Computed values

Formula; Symmetry; Method; Theoretical band gap [eV]; expt.
F8Hg2Na; No. 12; HSE06; 0.00; -
alpha-MoNiO4; -; HSE06; 4.07; band gap 2.35 eV (monoclinic alpha-MoNiO4, powder, UV-Vis absorption)
O4Pd2Sr; No. 88; HSE06; 0.00; -
Cl6KSr2Tl; No. 146; HSE06; 5.47; -
K2PuSe6U2; No. 12; HSE06; 0.53; -
Ru2Th; No. 227; HSE06; 0.00; band gap 0 eV (a metal, no gap)
Mg3SSe2; No. 71; HSE06; 2.89; -
Fe2MgO6Sn; No. 146; r²SCAN+U; 2.73; -
F2KO2; No. 12; HSE06; 2.30; -
Hf6NbRh5; No. 71; r²SCAN; 0.00; -
CsNbO8P2; No. 14; HSE06; 5.19; -
Cl6CsNaNb; No. 163; HSE06; 1.61; -